Computed values

We ran rVV10 on orthorhombic UO2Br in Cmcm, no. 63 and found that its volume is 21.1 Å³ per atom. In the lab, UO2Br (Cmcm) shows a volume of 20.63 Å³/atom (diffraction).

When NaNCO in R3m (-2.4% biaxial strain in the (0001) plane) is calculated with HSE, the calculated smallest direct gap is 6.090 eV.